When CuVO3 (space group C2/c, no. 15) is calculated with r²SCAN+U, the mass per unit volume is 4.44 g/cm³ and the signed distance to the hull of all other phases (positive above) is 38 meV atom⁻¹.

We ran HSE06, intrinsic part, bands filled at 300 K on rock salt HfC and found that its spin Hall conductivity σSH from the HSE06 hybrid functional is -378 ħ/e S/cm and its HSE06 spin Hall conductivity with spin polarization parallel to the spin current is 0 ħ/e S/cm.

When HoCd3Pb (space group Cmmm, no. 65) is calculated with Meep, on r²SCAN, the wire-grid polarisation extinction ratio for 193 nm light is 6.9 dB and the transmission of the wire grid at 193 nm is 25 %.

We ran r2SCAN on Sc3ZnGa3 (space group Cmcm, no. 63) and found that its bulk modulus B0 is 86 GPa.

When polar Dion–Jacobson phase CsNdNb2O7 is calculated with HSE06, the κph at room temperature along the most thermally conductive direction, from the BTE at the HSE06 level is 3.25 W m-1 K-1.

When Sc2VO4 (space group C2/m, no. 12) is calculated with r²SCAN+U, the bulk modulus B0 is 140 GPa.

When Cu2ZnSiSe2S2 (space group C2, no. 5) is calculated with HSE06, the calculated band gap is 2.5 eV.

When Li2NiO3 (space group C2/m, no. 12) is calculated with r2SCAN, the ΔHf is -1.7 eV atom⁻¹.

We ran r2SCAN on a (210)-oriented surface of C15 TaV2 and found that its γ_surf is 3.0 J/m^2.

When HoCoGe (space group Pnma, no. 62) is calculated with r2SCAN, the ΔHf is -0.7 eV atom⁻¹.

We ran strained cells' stresses (r²SCAN) on SrTiGeO5 (space group P21/c, no. 14) and found that its longitudinal modulus CL as entered in AMSET is 178 GPa.

When Bi3SbO7 (space group P-1, no. 2) is calculated with G0W0 with the Bethe-Salpeter equation (from r²SCAN) (remark: estimated for the indirect exciton, with the direct one at 3.63 eV), the calculated optical energy gap from BSE on top of G0W0 is 3.53 eV. Experimentally, it has a band gap of 2.71 eV (powder, UV-vis diffuse reflectance).